1. monoclinic Se4 Te3 in C2/m, neutral selenium-on-tellurium antisite defect (site 1 of 2), 35-atom simulation cell: ωB97X (remark: doubtful) calculated widest gap near the Fermi level 4.504 eV, calculated gap between filled and empty levels 4.504 eV
2. cubic Ir1 P1 Te1 in P2_13, neutral phosphorus-on-iridium antisite defect, 24-atom simulation cell: LAK calculated widest gap near the Fermi level 0.468 eV, calculated gap between filled and empty levels 0.000 eV
3. trigonal As2 Ge2 Te5 in P-3m1, cadmium-on-germanium substitution, 12.5% Cd-doped: LDA (VWN) calculated widest gap near the Fermi level 0.434 eV, calculated gap between filled and empty levels 0.434 eV
4. monoclinic Al1 Ga1 N1 P1 in Cm, tellurium-on-phosphorus substitution (site 2 of 3), 1 in every 9 substituted: hybrid DFT (HSE06) calculated widest gap near the Fermi level 0.618 eV, calculated gap between filled and empty levels 0.000 eV
5. triclinic Mg1 S4 Se4 Zn7 in P1, mercury-on-zinc substitution (site 2 of 7), 1 in every 14 substituted: hybrid DFT (HSE06) calculated widest gap near the Fermi level 2.477 eV, calculated gap between filled and empty levels 2.477 eV
6. orthorhombic nickel orthovanadate in Cmce, iron-on-nickel substitution (site 2 of 2), 1 in every 6 substituted: HSE12 (remark: doubtful) calculated widest gap near the Fermi level 2.778 eV [experiment: undoped Ni3V2O8 (Kagome staircase, Cmce): band gap = 2.29 eV (single crystal, 300 K, optical absorption)]
7. gamma-yttrium disilicate in P2_1/c: GW (G0W0 from r2SCAN) calculated widest gap near the Fermi level 7.189 eV, calculated gap between filled and empty levels 7.189 eV
8. rhombohedral Lu4 O9 Sr3 in R3: N12 calculated widest gap near the Fermi level 3.724 eV, calculated gap between filled and empty levels 3.724 eV
9. Zn3Se2Te in P3m1, P substituting for Se (site 1 of 2), 1 in 8: rSCAN calculated widest gap near the Fermi level 1.373 eV, calculated gap between filled and empty levels 0.000 eV
10. tetragonal Na1 O2 Tl1 in I4_1/amd, magnesium-on-sodium substitution, 1 in every 8 substituted: hybrid DFT (HSE06) calculated widest gap near the Fermi level 1.021 eV, calculated gap between filled and empty levels 0.000 eV
11. CdZnS2 in F-43m, neutral S vacancy (next to 4 Cd), 32-atom cell: DD-RSH-CAM calculated widest gap near the Fermi level 2.848 eV, calculated gap between filled and empty levels 2.848 eV
12. monoclinic Al3 As2 P1 in Pm, antimony-on-phosphorus substitution (site 1 of 2), 1 in every 8 substituted: DFT (PBEsol) calculated widest gap near the Fermi level 1.230 eV, calculated gap between filled and empty levels 1.230 eV